ordered MgGa$_{0.5}$AlIn$_{0.5}$O$_4$ (Cm, monoclinic) was studied in MACE-MPA-0 (machine-learned potential), where its formation energy equals -2.58 eV atom⁻¹. Germanium-site aluminum (AlGe) (site 3 of 3) in ordered Sn$_{0.25}$Ge$_{0.75}$ (R-3m, rhombohedral) (with 16.7% aluminum) was studied in r²SCAN, where its DOS within ~0.4 eV of E$_F$ equals 0.199 states/eV per atom. Within r²SCAN, arsenic-site iron (FeAs) in Cu$_3$AsS$_4$ (P-43m, cubic) (sublattice concentration 1/4) is found to have a DOS within ~0.4 eV of E$_F$ of 0.438 states/eV per atom, a spin polarization around the Fermi energy of 10.87 %, a total spin moment m$_s$ of the cell of 3.351 Bohr magnetons and a highest spin moment of any atom of 3.430 Bohr magnetons. Manganese-site nickel (NiMn) in Mn$_2$CoB$_2$ (Cmmm, orthorhombic) (with 25% nickel) was studied in GGA-PBEsol, where its DOS within ~0.4 eV of E$_F$ equals 0.717 states/eV per atom, its spin polarization around the Fermi energy equals -15.98 %, its total spin moment m$_s$ of the cell equals 8.075 Bohr magnetons and its highest spin moment of any atom equals 1.868 Bohr magnetons. Within r²SCAN-L, Mo$_4$Al$_3$ (I4/mmm, tetragonal) is found to have a DOS within ~0.4 eV of E$_F$ of 0.530 states/eV per atom. Within r²SCAN+rVV10, KZnP (P63/mmc) is found to have a volume of 23.7 A^3/atom. Measurements on it find a volume of 24.48 Å³/atom (diffraction). Neutral interstitial carbon (C$_{\mathrm{i}}$) in W$_4$C$_3$ (R-3m, rhombohedral) (calculated in a cell of 28 atoms) was studied in r²SCAN, where its DOS within ~0.4 eV of E$_F$ equals 0.448 states/eV per atom. Within DFT-LDA, Sc$_4$IrPt$_2$Zn (R-3m, rhombohedral) is found to have a DOS within ~0.4 eV of E$_F$ of 0.614 states/eV per atom.